Calculated properties

Within DFT (r2SCAN), In8AgLa2 (P4/mmm, No. 123) is found to have an enthalpy of formation of -0.45 eV per atom. MnSr2As2 (Cmc2_1, No. 36) was studied in DFT (r2SCAN), where its enthalpy of formation equals -1.16 eV per atom. Within PBE0, NbSc15Mg8O32 (R-3m, No. 166) is found to have an enthalpy of formation of -3.37 eV per atom. Within DFT (PBEsol), Au2La (Imma, No. 74) is found to have an enthalpy of formation of -0.78 eV per atom. Within r²SCANh, Sn7SiO16 (C2, No. 5) is found to have an enthalpy of formation of -1.93 eV per atom. InAsTe3 (P2_1/m, No. 11) was studied in hybrid DFT (HSE06), where its enthalpy of formation equals -0.17 eV per atom. Within DFT (r2SCAN), Mg15Si (P-6m2, No. 187) is found to have an enthalpy of formation of 0.03 eV per atom. CrTi7O40S8 (P1, No. 1) was studied in DFT (r2SCAN), where its enthalpy of formation equals -2.15 eV per atom. Within DFT (r2SCAN), MgAg2SiSe4 (I-42m, No. 121) is found to have an enthalpy of formation of -0.60 eV per atom. ZrS3 (P2_1/m, No. 11) was studied in r²SCAN+D4, where its enthalpy of formation equals -1.44 eV per atom. Measurements on ZrS3 (P21/m) find a formation enthalpy of -619.8 kJ/mol, or -1.606 eV/atom (powder, assessed value from Chemical Thermodynamics of Zirconium). Within DFT (r2SCAN), Fe2Mn5 (C2/m, No. 12) is found to have an enthalpy of formation of 0.07 eV per atom. CrFeSr2AsO3 (P4/nmm, No. 129) was studied in DFT (r2SCAN), where its enthalpy of formation equals -2.16 eV per atom. Within r²SCANh, Cd4ZnO5 (R3m) is found to have an enthalpy of formation of -1.22 eV per atom. Nb4TaC4 (I4/m, No. 87) was studied in DFT (PBEsol), where its enthalpy of formation equals -0.65 eV per atom. SbTeS5 (P1, No. 1) was studied in r²SCAN+rVV10, where its enthalpy of formation equals -0.01 eV per atom. Y2AsO (Pmmn, No. 59) was studied in r²SCAN+rVV10, where its enthalpy of formation equals -2.51 eV per atom. Within DFT (r2SCAN), Zr36VGe17N18 (P-6m2) is found to have an enthalpy of formation of -1.25 eV per atom. BiPuLi (Pnma, No. 62) was studied in DFT (r2SCAN), where its enthalpy of formation equals -0.71 eV per atom. Within r²SCAN+rVV10, CdS2O6F2 (P-3, No. 147) is found to have an enthalpy of formation of -1.66 eV per atom. L12 Pt3Nd was studied in DFT (PBEsol), where its enthalpy of formation equals -0.81 eV per atom. TaWSi4 (P4/mmm) was studied in DFT (r2SCAN), where its enthalpy of formation equals -0.35 eV per atom. Within r²SCAN+rVV10, YEr8Eu7Te16 (R-3m, No. 166) is found to have an enthalpy of formation of -1.70 eV per atom. Within optB86b-vdW, Bi4SrTe7 (P-3m1, No. 164) is found to have an enthalpy of formation of -0.47 eV per atom. InCdPSe (Pmn2_1, No. 31) was studied in DFT (r2SCAN), where its enthalpy of formation equals -0.56 eV per atom. RuGa15Si16O48 (Cm, No. 8) was studied in DFT (r2SCAN), where its enthalpy of formation equals -2.40 eV per atom. GaPt6Ge (I-42m, No. 121) was studied in DFT (r2SCAN), where its enthalpy of formation equals -0.40 eV per atom. Within DFT (r2SCAN), BaSi2O2N2 (Pbcn, No. 60) is found to have an enthalpy of formation of -2.29 eV per atom. Co3GdB2 (P6/mmm, No. 191) was studied in DFT (r2SCAN), where its enthalpy of formation equals -0.37 eV per atom. K8Pb3ZnCl16 (C2/m) was studied in r²SCAN+rVV10, where its enthalpy of formation equals -1.92 eV per atom. Tl2MgSe2 (R-3m) was studied in r²SCAN+rVV10, where its enthalpy of formation equals -0.81 eV per atom. Al7BiTe16O44 (P1, No. 1) was studied in r²SCANh, where its enthalpy of formation equals -1.62 eV per atom. PdHf2Sb3 (P-4m2, No. 115) was studied in DFT (PBEsol), where its enthalpy of formation equals -0.53 eV per atom.